First-principles data

1. cubic Rh (metallic rhodium) [Fm-3m]: DFT (PBEsol) volume 13.6 Å³/atom [experiment: volume 13.75 Å³/atom (diffraction)]
2. RhTe2 [Pnnm]: PBEsol+SOC computed band gap 0.00 eV [experiment: RhTe2 (phase not stated): band gap 0 eV (a metal, no gap)]
3. hexagonal MoWS2Se2 [P-6m2], (0001) biaxial strain, ε = +1%: GFN1-xTB (tight binding) (remark: doubtful: it relaxed to a cell whose proportions differ from the given one's by over 8%) volume 18.5 Å³/atom
4. AgInPBr [P2/m], at 1.5 GPa: r2SCAN meta-GGA computed band gap 0.00 eV
5. cubic perovskite strontium titanium oxide, -2.4% [110] uniaxial strain: r2SCAN meta-GGA computed band gap 2.33 eV [experiment: unstrained SrTiO3 (cubic perovskite, Pm-3m): band gap 3.2 eV]
6. tetragonal Zr3La2Na2O10 [I4/mmm], under 2 GPa: DFT (PBEsol) computed smallest direct gap 3.281 eV
7. Ruddlesden-Popper MoSr2O4: DFT (PBEsol) lattice constant a 3.879 Å, lattice constant c 12.85 Å, density 5.759 g/cm³, mean distance to the nearest neighbour 2.119 Å, shortest distance from O to its first shell of neighbours 1.939 Å, longest distance from O to its first shell of neighbours 2.100 Å [experiment: a = 3.92, c = 12.84 Å (K2MgF4 type)]
8. monoclinic Al2Ni3Ti3 [Pm], -2% [001] uniaxial strain: DFT (PBEsol) volume 13.2 Å³/atom
9. Mn2Sb [P4/nmm], spins alternating (100) planes: DFT (PBE) computed band gap 0.00 eV
10. trigonal Mg3SSeTe [P3m1]: SevenNet-0 (machine-learned potential) bulk modulus 43 GPa
11. orthorhombic RhRu11 [Pmm2]: SevenNet-l3i5 (machine-learned potential) (remark: without LO-TO splitting) highest zone-center phonon 236 cm-1
12. orthorhombic manganese monophosphide, +1.5% [010] uniaxial strain: DFT (PBE) magnetic moment 0.71 μB/atom [experiment: unstrained MnP (Pnma): saturation moment per atom 0.65 μB (single crystal, 0 K)]
13. tetragonal ZnSnSb2 (zinc tin antimonide) [I-42d], +1.6% [001] uniaxial strain: BLYP+D3 computed band gap 0.00 eV [experiment: unstrained ZnSnSb2 (I-42d): band gap 0.4 eV]
14. BaCd4La [F-43m], -0.75% uniaxial strain along [001]: PET-OMAD-S (machine-learned potential) volume 26.6 Å³/atom
15. tetragonal LaMg7 [P4/mmm], (001) biaxial strain, ε = -2%: DFT (PBEsol) energy relative to the unstrained cell 3.360 meV/atom, mean in-plane stress, positive in tension -1.116 GPa
16. tetragonal Bi4Au2YSm [P4mm]: MACE-MPA-0 (machine-learned potential) (remark: without LO-TO splitting) highest zone-center phonon 115 cm-1